Computed values

Formula	Symmetry	System	Theory	Remark	Result	experiment
Hf1 N4 V1 Zr2	P4mm	-	BLYP	-	calculated band gap 0.00 eV	-
Ge1 Ru2 Si1	Fm-3m	-	LDA	-	calculated band gap 0.00 eV	RuSi0.5Ge0.5 (alloy, P213): band gap 0.2 eV (electrical transport)
Co4 O7 Si1	P6_3	-	r2SCAN	-	largest spin moment on one atom 2.780 μB	-
Ba2 Cl1 F1 O1	Cmme	-	SevenNet-l3i5 (machine-learned potential)	-	formation energy -2.96 eV per atom	-
Cd1 Pb3 Se6 Sn2	Cmmm	same cell size and shape as Pb3CdSn2S6	LDA	-	calculated band gap 0.00 eV	-
S2 Sb2 Te1	I4/mmm	P = 4 GPa	PET-OMat-S (machine-learned potential)	without LO-TO splitting	highest zone-center phonon 290 cm⁻¹	-
C2 In1 Ta1	P6_3mc	-	PET-OMAD-S (machine-learned potential)	-	elastic constant C44 39.87 GPa; Poisson's ratio (Hill average) 0.364; longitudinal speed of sound in a polycrystal 4.845 km/s; transverse speed of sound in a polycrystal 2.239 km/s; elastic Debye temperature 304.0 K	-
Ga2InAl2N5	R3m	-2% biaxial strain in the (0001) plane	PBE	-	volume 9.7 Å³ per atom	-